DFT results

Task: estimate the GGA-PBEsol result for La4Ni3PtO10 in P-1 (-1% biaxial strain in the (001) plane) (remark: doubtful).
Answer: volume per atom 12 Å³/atom

Task: estimate the GGA-PBEsol result for calcium metaborate (CaB2O4) in I4/m.
Answer: theoretical smallest direct gap 5.559 eV

Q: What does HSE give for CdNiO2 in Pmmm?
A: The electron effective mass m* is 0.23 m_0.

Task: estimate the HSE result for CdPbSe2 in P3m1 (P = 8 GPa).
Answer: volumetric strain -14.95 %

Q: What does SevenNet-l3i5 (machine-learned potential) give for VW3 in Immm (-2.4% equibiaxial strain in (010), other strain components zero)?
A: The E_strain is 35.88 meV per atom and the avg. in-plane stress (+ = tension) is -16.09 GPa.

Task: estimate the EAM (force field) result for AlCo5 in P-62m.
Answer: lowest zone-centre optic mode frequency (negative when imaginary) 160.2 1/cm

Q: What does r²SCAN give for HgCd2S2Se in R3m?
A: The electron effective mass m* is 0.07 m_0.

Q: What does GGA-PBEsol give for Ba2PbRuS6 in P4/mmm (P = 2 GPa)?
A: The magnetization M is 0.3 Bohr magnetons per atom.

Task: estimate the MS1 result for S6Sn2Ta in R-3.
Answer: mean density of states in a window of roughly ±0.2 eV centred on E_F 0.229 states/eV per atom

Task: estimate the PBEsol+D3 result for carbon dioxide (CO2) in P42/mnm (P = 1.5 GPa) (remark: doubtful).
Answer: harmonic average of the effective mass of holes over crystal directions 2.538 m_0

Q: What does GGA-PBEsol give for Al3Ba2InO8 in P3 (remark: without LO-TO splitting)?
A: The top zone-centre optical mode is 949 1/cm.

Task: estimate the SCAN+rVV10 result for AgAu in R-3m.
Answer: volume per atom 17 Å³/atom

Task: estimate the AK13 result for AsFO in P21.
Answer: electron effective mass m* 1.47 m_0

Task: estimate the PBEsol+DMFT result for Se3Sn2Te3Ti in P3m1.
Answer: largest long-lived d-shell local moment in the paramagnetic state 0.062 μ_B, highest instantaneous on-site magnetic moment of the d electrons 1.514 μ_B and quasiparticle mass enhancement 1.053

Q: What does r²SCAN give for tetragonal platinous sulfide (+1.5% equibiaxial strain in (001), other strain components zero) (remark: doubtful)?
A: The harmonic average of the effective mass of holes over crystal directions is 0.495 m_0.

As measured, unstrained Cs2UO2Cl4 (C2/m) has a volume of 29.24 Å³/atom (diffraction).
Q: What does PET-OMat-S+D3(BJ) (machine-learned potential) give for caesium uranyl chloride (Cs2UO2Cl4) in C2/m (+1.5% (010) biaxial strain)?
A: The volume per atom is 30 Å³/atom.

Q: What does r²SCAN give for NbMoMgC in P-3m1?
A: The density is 6.149 g/cm3, the mean NN distance is 2.353 angstrom, the unit-cell parameter a is 3.105 angstrom, the lattice parameter c is 14.57 angstrom and the average of the 12 shortest interatomic distances from the Mg site is 3.079 angstrom.

Task: estimate the r²SCAN result for Co2Gd3Zn in P4/mmm.
Answer: lowest zone-centre optic mode frequency (negative when imaginary) 55.48 1/cm

In experiments on Bi2CaMn2 (P-3m1), the ordered moment is 3.85 μB (trigonal CaAl2Si2-type, for Mn, neutron diffraction).
Task: estimate the LDA result for Bi2CaMn2 in P-3m1 (remark: not the ground state).
Answer: mean density of states in a window of roughly ±0.2 eV centred on E_F 1.353 states/eV per atom, near-E_F spin polarization -53.19 %, highest spin moment of any atom 3.521 μ_B, E_MCA (positive: easy axis, negative: easy plane) -1.264 meV per atom, magnetocrystalline anisotropy energy density (positive for an easy axis) -7.652 MJ/m³ and local orbital moment on the most magnetic species 0.095 μ_B

Q: What does GGA-PBEsol give for AlCa4Ni4 in C2/m (-0.75% (010) biaxial strain)?
A: The mean density of states in a window of roughly ±0.2 eV centred on E_F is 0.516 states/eV per atom, the E_strain is 0.731 meV per atom and the avg. in-plane stress (+ = tension) is -0.799 GPa.

Task: estimate the r2SCAN+rVV10 result for Co4PtTi in F-43m (-1.5% (111) biaxial strain) (remark: doubtful).
Answer: magnetization M 1.1 Bohr magnetons per atom

Q: What does GGA-PBEsol give for Fe2Ni9Pt in P4/mmm?
A: The unit-cell parameter a is 3.532 angstrom, the lattice parameter c is 10.55 angstrom, the density is 10.54 g/cm3 and the mean NN distance is 2.457 angstrom.

Task: estimate the LDA result for cubic barium metatitanate in Pm-3m (P = 8 GPa) (remark: doubtful).
Answer: harmonic average of the effective mass of holes over crystal directions 1.086 m_0

Task: estimate the r²SCAN result for Cs2F6KRh in Fm-3m.
Answer: electron effective mass m* 2.31 m_0

Task: estimate the r²SCAN result for Pb3S4Se2Sn3 in P3m1 (uniaxial strain ∥ [11-20]: -3%) (remark: doubtful: the cells may differ in a second way, such as a distortion that only some of them made, so their differences needn't come from the stated change).
Answer: volume per atom 27 Å³/atom

Q: What does BEEF-vdW give for CdPbRb2Te4 in I-42m?
A: The B_0 is 14 GPa.

Q: What does vdW-DF-C09 give for BaRh3Zn2 in P6/mmm (-2.4% biaxial strain in the (0001) plane) (remark: doubtful: the average over energy may be far from the value at the Fermi level itself, and can even change the other way)?
A: The mean density of states in a window of roughly ±0.2 eV centred on E_F is 1.154 states/eV per atom.

Q: What does AM05 give for Cl2HK in R-3m (at the lattice parameters of KHBr2)?
A: The B_0 is 3 GPa.

Q: What does HSEsol give for Cu2Ta in I4/mmm (remark: without LO-TO splitting)?
A: The top zone-centre optical mode is 228 1/cm.

Task: estimate the rev-vdW-DF2 result for AlCl6Co in C2/c (remark: doubtful).
Answer: electron effective mass m* 3.91 m_0

Task: estimate the r2SCAN+D3(BJ) result for platinum sesquisulfide (Pt2S3) in R-3m (P = 4.5 GPa).
Answer: volume per atom 17 Å³/atom

Task: estimate the SevenNet-l3i5 (machine-learned potential) result for Ba3O9Ti2Zr in P-3m1.
Answer: volume per atom 14 Å³/atom